Simulation summary

1. AsHNa4 (I41/a, #88): r2SCAN with independent particles and r2SCAN's gap electronic permittivity by independent particles 5.97, spread of the onset of absorption between polarisations 0.17 eV
2. Ca2LiNTe (P4/mmm, #123): an independent-particle absorption spectrum (r2SCAN, shifted to HSE06's gap) electronic permittivity by independent particles 6.08, spread of the onset of absorption between polarisations 1.28 eV, computed height of the onset of absorption above the band gap 0.32 eV
3. ordered In0.5Ga0.5Se (P63mc, #186): r2SCAN+rVV10 with independent particles and HSE06's gap electronic permittivity by independent particles 7.56, spread of the onset of absorption between polarisations 1.03 eV, limiting solar efficiency of a film 500 nm thick 25.7 %, absorption coefficient at 589 nm 1.97 per μm
4. GeO3Ti (R-3, #148): r2SCAN with independent particles and HSE06's gap electronic permittivity by independent particles 5.05, spread of the onset of absorption between polarisations 0.49 eV, limiting solar efficiency of a film 500 nm thick 9.7 %, absorption coefficient at 589 nm 0.00 per μm
5. alpha-SnS (Pnma): r2SCAN with independent particles and optB86b-vdW's gap electronic permittivity by independent particles 15.00, spread of the onset of absorption between polarisations 0.30 eV; vs expt.: electronic permittivity = 19 (single crystal, along b, 300 K, oscillator fit to polarised far-infrared reflectivity)
6. potassium pentasulfide (P212121, #19): an independent-particle absorption spectrum (r2SCAN+rVV10, shifted to HSE06's gap) electronic permittivity by independent particles 4.57, long-wave birefringence by independent particles 0.096, long-wave refractive index by independent particles 2.14, spread of the onset of absorption between polarisations 0.06 eV, computed height of the onset of absorption above the band gap 0.13 eV
7. CsCu3S2 (P-3m1): an independent-particle absorption spectrum (r2SCAN, shifted to HSE06's gap) electronic permittivity by independent particles 4.63, long-wave birefringence by independent particles 0.242, long-wave refractive index by independent particles 2.15, Abbe number 6.6, spread of the onset of absorption between polarisations 0.89 eV, computed height of the onset of absorption above the band gap 0.20 eV
8. F2O3Rb6Te2 (P3m1, #156): r2SCAN with independent particles and HSE06's gap electronic permittivity by independent particles 3.16, Abbe number 8.3, spread of the onset of absorption between polarisations 0.15 eV, limiting solar efficiency of a film 500 nm thick 4.3 %, absorption coefficient at 589 nm 0.00 per μm
9. zinc oxide: r2SCAN+rVV10 with independent particles and HSE06's gap electronic permittivity by independent particles 3.79, spread of the onset of absorption between polarisations 0.10 eV, limiting solar efficiency of a film 500 nm thick 11.1 %, absorption coefficient at 589 nm 0.00 per μm; vs expt.: electronic permittivity = 3.72 (2H)
10. WO2Cl2 (Pmc21): an independent-particle absorption spectrum (r2SCAN+D4, shifted to HSE06's gap) electronic permittivity by independent particles 4.05, Abbe number 11.2, spread of the onset of absorption between polarisations 0.37 eV, absorption coefficient at 350 nm 0.60 per μm, computed height of the onset of absorption above the band gap 0.30 eV
11. F6Hg3Sn (P-1, #2): r2SCAN+rVV10 with independent particles and HSE06's gap electronic permittivity by independent particles 4.46, spread of the onset of absorption between polarisations 0.20 eV, limiting solar efficiency of a film 500 nm thick 5.4 %, absorption coefficient at 589 nm 0.00 per μm
12. double perovskite Ca2O6SiTi: r2SCAN with independent particles and G0W0's gap electronic permittivity by independent particles 4.07, Abbe number 33.2, spread of the onset of absorption between polarisations 0.00 eV, absorption coefficient at 230 nm 9.69 per μm